Calculated properties

Compound, Space group, Case, experimental value, Theory, Result
NaBiTi2O6, C2/m, -, "Na0.5Bi0.5TiO3 (alloy, rhombohedral perovskite, R3c): density = 6.01 g/cm³ (ceramic, X-ray density, powder XRD Rietveld)", r2SCAN, lattice constant a 10.79 Å; lattice constant b 5.424 Å; lattice constant c 5.624 Å; density 4.603 g/cm³; mean distance to the nearest neighbour 1.940 Å; β of the conventional cell 111.8 °
Sm8CoGa3, P63mc, -, -, PBE, lattice constant a 10.28 Å; lattice constant c 7.037 Å
tetragonal Sr2HfSnO6, P4/mmm, under 2.5 GPa pressure, -, PBEsol, lattice constant a 5.729 Å; lattice constant c 4.075 Å; density 7.058 g/cm³; mean distance to the nearest neighbour 2.195 Å
orthorhombic ordered NbAs0.5P0.5, Imm2, [001] axis strained uniaxially by +0.75%, -, PBEsol, lattice constant a 3.350 Å; lattice constant b 3.394 Å; lattice constant c 11.53 Å; density 7.389 g/cm³; mean distance to the nearest neighbour 2.543 Å; shortest distance from As to its first shell of neighbours 2.588 Å
Sc2InGaO6, P-3m1, -, -, PBEsol, lattice constant a 3.368 Å; lattice constant c 12.40 Å; density 5.049 g/cm³; mean distance to the nearest neighbour 2.062 Å
tetragonal Ba2TiTaO6, P4/mmm, "biaxial ε_∥ = -1.5%, (001) plane", -, PBE, lattice constant a 4.014 Å; lattice constant c 8.258 Å; density 7.481 g/cm³; mean distance to the nearest neighbour 2.170 Å; shortest distance from Ba to its first shell of neighbours 2.797 Å; longest distance from Ba to its first shell of neighbours 2.964 Å
monoclinic LiV2O4, P2_1/m, [001] axis strained uniaxially by -4.5%, -, PBE, lattice constant a 5.066 Å; lattice constant b 5.816 Å; lattice constant c 5.057 Å; density 3.854 g/cm³; mean distance to the nearest neighbour 1.909 Å; shortest distance from O to its first shell of neighbours 1.831 Å
orthorhombic ordered Ta0.25Nb0.75As0.5P0.5, Pmm2, -, -, PBEsol, lattice constant a 3.372 Å; lattice constant b 3.377 Å; lattice constant c 11.47 Å; density 8.536 g/cm³; mean distance to the nearest neighbour 2.547 Å
cubic Dy6AuCd, Pm-3, under 6 GPa pressure, -, PBE, lattice constant a 5.855 Å; density 10.63 g/cm³; mean distance to the nearest neighbour 2.992 Å; mean distance from the Dy site to its 14 nearest neighbours 3.402 Å
tetragonal TiNiAl2, I4/mmm, [001] axis strained uniaxially by +3%, -, PBE, lattice constant a 4.259 Å; lattice constant c 6.273 Å; density 4.686 g/cm³; mean distance to the nearest neighbour 2.645 Å; shortest distance from Ti to its first shell of neighbours 2.645 Å; longest distance from Ti to its first shell of neighbours 2.645 Å
tetragonal CrFe4B2Si, I4/mcm, under 10 GPa pressure, -, PBEsol, lattice constant a 5.467 Å; lattice constant c 9.804 Å; density 7.370 g/cm³; mean distance to the nearest neighbour 2.073 Å; shortest distance from Fe to its first shell of neighbours 2.075 Å; longest distance from Fe to its first shell of neighbours 2.115 Å
cubic NiCo2S4, Fd-3m, -, a = 9.384 Å (spinel), PBEsol, lattice constant a 9.193 Å; density 5.211 g/cm³; mean distance to the nearest neighbour 2.159 Å
tetragonal ordered CdS0.5Se0.5, P4/mmm, -, -, PBEsol, lattice constant a 3.909 Å; lattice constant c 5.532 Å; density 6.599 g/cm³; mean distance to the nearest neighbour 2.764 Å
WMo2S6, -, sheet, -, PBE, lattice constant a 5.516 Å; mean distance to the nearest neighbour 2.414 Å; height between the outermost atoms 3.131 Å; shortest distance from S to its first shell of neighbours 2.414 Å; longest distance from S to its first shell of neighbours 2.415 Å
monoclinic ordered PtNiSi0.5Ge1.5, Pm, [010] axis strained uniaxially by +1.2%, -, PBE, lattice constant a 5.504 Å; lattice constant b 3.657 Å; lattice constant c 6.006 Å; density 10.35 g/cm³; mean distance to the nearest neighbour 2.421 Å; shortest distance from Si to its first shell of neighbours 2.342 Å
orthorhombic Pb2Ti2P3F3, Pmmm, "biaxial ε_∥ = -3%, (001) plane", -, PBEsol, lattice constant a 3.806 Å; lattice constant b 4.803 Å; lattice constant c 9.115 Å; density 6.578 g/cm³; mean distance to the nearest neighbour 2.305 Å; shortest distance from Pb to its first shell of neighbours 2.863 Å
monoclinic ordered Hf0.25Zr0.25Ti0.5Si, Pm, -, -, PBEsol, lattice constant a 5.119 Å; lattice constant b 3.697 Å; lattice constant c 6.703 Å; density 6.254 g/cm³; mean distance to the nearest neighbour 2.522 Å; β of the conventional cell 90.10 °
trigonal ordered Sn0.25Si0.75, P3m1, -, -, PBE, lattice constant a 4.052 Å; lattice constant c 6.731 Å; density 3.522 g/cm³; mean distance to the nearest neighbour 2.436 Å
tetragonal CaLaSn6, P4/mmm, "biaxial ε_∥ = -2%, (110) plane", -, PBEsol, lattice constant a 4.704 Å; lattice constant c 9.206 Å; density 7.268 g/cm³; mean distance to the nearest neighbour 3.261 Å; shortest distance from Ca to its first shell of neighbours 3.258 Å; longest distance from Ca to its first shell of neighbours 3.384 Å
tetragonal Cs3ZnCl5, I4/mcm, -, "a = 9.242, c = 14.493 Å (292 K, diffraction)", PBEsol, lattice constant a 9.131 Å; lattice constant c 14.35 Å; density 3.562 g/cm³; mean distance to the nearest neighbour 2.783 Å; shortest distance from Zn to its first shell of neighbours 2.255 Å; longest distance from Zn to its first shell of neighbours 2.255 Å
ordered Hf0.5Zr0.5Se2, -, atomically thin sheet, -, PBEsol, lattice constant a 3.736 Å; lattice constant b 12.91 Å; mean distance to the nearest neighbour 2.665 Å; height between the outermost atoms 3.162 Å; shortest distance from Se to its first shell of neighbours 2.658 Å; longest distance from Se to its first shell of neighbours 2.678 Å
normal spinel Mg2SnO4, -, -, "a = 8.597 Å (spinel), density = 4.74 g/cm³", PBEsol, lattice constant a 8.580 Å; density 4.864 g/cm³; mean distance to the nearest neighbour 2.006 Å; shortest distance from O to its first shell of neighbours 1.976 Å; longest distance from O to its first shell of neighbours 2.079 Å
beta-ZrSi, Cmcm, -0.75% biaxial strain in the (010) plane, "ZrSi (Cmcm): a = 3.752, b = 9.9, c = 3.749 Å (powder, Debye-Scherrer X-ray diffraction, on the paper's own axes); unstrained ZrSi (FeB type, Pnma): density = 5.65 g/cm³ (x-ray)", PBE, lattice constant a 3.747 Å; lattice constant b 9.989 Å; lattice constant c 3.737 Å; density 5.666 g/cm³; mean distance to the nearest neighbour 2.585 Å; shortest distance from Zr to its first shell of neighbours 2.729 Å
monoclinic TiSi3O8, C2/m, -, -, PBE, lattice constant a 8.640 Å; lattice constant b 5.555 Å; lattice constant c 4.343 Å; density 4.145 g/cm³; mean distance to the nearest neighbour 1.799 Å; β of the conventional cell 90.84 °